Simulation summary

Al4NP2Bi (space group P-4m2), lattice fixed to that of Al4NP2Sb
functional: PET-MAD-S 1.6 (machine-learned potential)
remark: without LO-TO splitting
highest zone-center phonon frequency: 526 cm-1

Co3Fe2Ge (space group P-3m1)
functional: HSE06
remark: without LO-TO splitting
highest zone-center phonon frequency: 267 cm-1

In2CuPdAu2 (space group P-4m2)
functional: PBEsol
remark: without LO-TO splitting
highest zone-center phonon frequency: 176 cm-1

ZnHgCdS3 (space group Imm2)
functional: Stillinger-Weber (force field)
remark: without LO-TO splitting
highest zone-center phonon frequency: 442 cm-1

NiFeHfSi2 (space group I-4m2), uniaxially strained by -1.6% along [001]
functional: PBEsol
remark: without LO-TO splitting
highest zone-center phonon frequency: 540 cm-1

GaHf2Sb3 (space group P-4m2), P = 3 GPa
functional: SevenNet-0 (machine-learned potential)
remark: without LO-TO splitting
highest zone-center phonon frequency: 190 cm-1

RhTa5 (space group P4/mmm)
functional: PET-OMat-S (machine-learned potential)
remark: without LO-TO splitting
highest zone-center phonon frequency: 177 cm-1

NiCoIr2 (space group C2/m)
functional: MACE-MPA-0 (machine-learned potential)
remark: without LO-TO splitting
highest zone-center phonon frequency: 229 cm-1

chalcopyrite zinc tin antimonide
functional: SOGGA
remark: without LO-TO splitting
highest zone-center phonon frequency: 206 cm-1

In5N4 (space group R-3m), lattice fixed to that of Sc5N4
functional: rVV10
remark: without LO-TO splitting
highest zone-center phonon frequency: 568 cm-1

CaSrNI (space group P-3m1), under biaxial strain of -1.5% in the (0001) plane
functional: PBEsol
remark: without LO-TO splitting
highest zone-center phonon frequency: 453 cm-1

CaPd3B (space group P4mm)
functional: SevenNet-l3i5 (machine-learned potential)
remark: without LO-TO splitting
highest zone-center phonon frequency: 517 cm-1

AuNiS2 (space group R-3m)
functional: PBEsol
remark: without LO-TO splitting
highest zone-center phonon frequency: 419 cm-1

barium trisulfide (space group Aea2)
functional: PET-OMat-S+D3(BJ) (machine-learned potential)
remark: without LO-TO splitting
highest zone-center phonon frequency: 465 cm-1

MoNb2 (space group I4/mmm)
functional: PET-OMAD-S (machine-learned potential)
remark: without LO-TO splitting
highest zone-center phonon frequency: 225 cm-1

AlGaVTi (space group Pmmm)
functional: HISS
remark: without LO-TO splitting
highest zone-center phonon frequency: 346 cm-1

Sn4PbMgSe6 (space group P2/m), under +3.6% shear between [001] and [010]
functional: PBEsol
remark: without LO-TO splitting
highest zone-center phonon frequency: 209 cm-1

BiCsSTe (space group R3m)
functional: r2SCAN
remark: without LO-TO splitting
highest zone-center phonon frequency: 204 cm-1

AuHg2BSe2S2 (space group Pmn21)
functional: PBEsol
remark: without LO-TO splitting
highest zone-center phonon frequency: 668 cm-1

ordered AlAs0.75Sb0.25 (space group R3m), lattice fixed to that of Ga4As3Sb
functional: MACE-MPA-0 (machine-learned potential)
remark: without LO-TO splitting
highest zone-center phonon frequency: 345 cm-1

B2 InPd, under biaxial strain of +1% in the (111) plane
functional: PBEsol
remark: without LO-TO splitting
highest zone-center phonon frequency: 154 cm-1

SnAlMg4 (space group P4/mmm)
functional: PET-OMAD-S (machine-learned potential)
remark: without LO-TO splitting
highest zone-center phonon frequency: 267 cm-1

scheelite-type HfSiO4 (space group I41/a), -2.4% biaxial strain in the (110) plane
functional: r2SCAN
remark: without LO-TO splitting
highest zone-center phonon frequency: 944 cm-1
measured: unstrained HfSiO4 (I41/amd): highest zone-centre phonon 1022 cm⁻¹ (powder, Raman spectroscopy)

La7In (space group Fm-3m), +4.5% uniaxial strain along [110], other dimensions held
functional: PBEsol
remark: without LO-TO splitting
highest zone-center phonon frequency: 98 cm-1